## RuAl3 [Pm-3n]
SCAN results
volume: 14.2 Å³ per atom

## RuRh2Ag intermetallic [P4/mmm, No. 123]
SCAN results
volume: 14.4 Å³ per atom

## Li3NbO4 [I4/mmm]
PBEsol results
volume: 8.9 Å³ per atom
lab value: Li3NbO4 (C2/m): volume = 9.39 Å³/atom (20 K, diffraction)

## antiperovskite Cr3GaN [Pm-3m]
LDA results
volume: 10.5 Å³ per atom